{"formula": "cubic YCo4Ga", "sg": "F-43m", "expt.": "YCo4Ga (alloy, P6/mmm): ordered moment = 1 μB (for Co, 293 K, neutron powder diffraction)", "xc": "DFT (r2SCAN)", "N(E) within ~0.2 eV of EF [states/eV per atom]": 1.098, "spin polarization near EF [%]": -49.12, "maximum spin magnetic moment on a single atom [Bohr magnetons]": 1.834}
{"formula": "orthorhombic germanium selenide", "sg": "Cmcm", "case": "on the lattice of GeTe", "xc": "rVV10", "N(E) within ~0.2 eV of EF [states/eV per atom]": 0.188, "Fermi-surface average of vF [10⁵ m/s]": 4.793}
{"formula": "tetragonal HfTiMnNi", "sg": "P4mm", "case": "on the lattice of HfTiMnRh", "xc": "DFT (PBEsol)", "N(E) within ~0.2 eV of EF [states/eV per atom]": 0.770, "Fermi-surface average of vF [10⁵ m/s]": 3.235}
{"formula": "tetragonal BaRhIrAl2", "sg": "I-4m2", "case": "on the lattice of BaRhIrSn2", "xc": "DFT (r2SCAN)", "N(E) within ~0.2 eV of EF [states/eV per atom]": 0.302, "orientationally averaged unscreened plasma frequency [eV]": 2.182, "ħω_p,ab [eV]": 2.387, "(ρλ)_avg over directions [10⁻¹⁶ Ω m²]": 52.41, "ρ0λ within the basal plane [10⁻¹⁶ Ω m²]": 48.53}
{"formula": "tetragonal La3AuGa2", "sg": "P4/mmm", "case": "-1.5% biaxial strain in the (001) plane", "xc": "WC", "N(E) within ~0.2 eV of EF [states/eV per atom]": 0.986}
{"formula": "tetragonal BaZn2AgGe", "sg": "I4mm", "xc": "DFT (PBEsol)", "N(E) within ~0.2 eV of EF [states/eV per atom]": 0.396, "Voigt–Reuss–Hill shear modulus [GPa]": 29.28, "Hill Young's modulus EH [GPa]": 75.75, "C11 [GPa]": 110.9, "C12 [GPa]": 20.86, "C13 [GPa]": 49.87}
{"formula": "ScZr2MgN", "sg": "P4/mmm", "case": "on the lattice of ScZr2ZnN", "xc": "hybrid DFT (HSE06)", "N(E) within ~0.2 eV of EF [states/eV per atom]": 0.331}
{"formula": "hexagonal SrPdAs", "sg": "P63/mmc", "xc": "optB88-vdW", "N(E) within ~0.2 eV of EF [states/eV per atom]": 0.779}
{"formula": "orthorhombic Hf3Mo", "sg": "Immm", "xc": "r2SCAN+SOC", "N(E) within ~0.2 eV of EF [states/eV per atom]": 0.869, "Fermi-surface average of vF [10⁵ m/s]": 3.747}
{"formula": "CaLaNi", "sg": "I4mm", "xc": "LDA (VWN)", "N(E) within ~0.2 eV of EF [states/eV per atom]": 1.155}
{"formula": "tetragonal PtPd2Ga", "sg": "P4/mmm", "xc": "DFT (r2SCAN)", "N(E) within ~0.2 eV of EF [states/eV per atom]": 0.824, "Fermi-surface average of vF [10⁵ m/s]": 3.514}
{"formula": "rhombohedral Ir4Ni", "sg": "R-3m", "case": "-3% biaxial strain in the (0001) plane, other dimensions held", "xc": "DFT-LDA", "N(E) within ~0.2 eV of EF [states/eV per atom]": 1.104}
{"formula": "tetragonal MgScGa6", "sg": "P4/mmm", "xc": "DFT (r2SCAN)", "N(E) within ~0.2 eV of EF [states/eV per atom]": 0.428}
{"formula": "tetragonal Au2AgGa", "sg": "I4/mmm", "case": "on the lattice of Pt2AgGa", "xc": "r2SCAN-L", "N(E) within ~0.2 eV of EF [states/eV per atom]": 0.308}
{"formula": "NiAuTe", "sg": "F-43m", "xc": "DFT (PBEsol)", "N(E) within ~0.2 eV of EF [states/eV per atom]": 0.504, "Fermi-surface average of vF [10⁵ m/s]": 6.379, "Voigt–Reuss–Hill shear modulus [GPa]": 11.44, "Hill Young's modulus EH [GPa]": 33.28, "C11 [GPa]": 141.8, "C12 [GPa]": 109.2}
{"formula": "rhombohedral SnGe3", "sg": "R3m", "case": "+1% biaxial strain in the (0001) plane", "xc": "DFT (r2SCAN)", "N(E) within ~0.2 eV of EF [states/eV per atom]": 0.046, "strain energy Es [meV/atom]": 1.915, "average in-plane normal stress (+ tensile, − compressive) [GPa]": 1.367}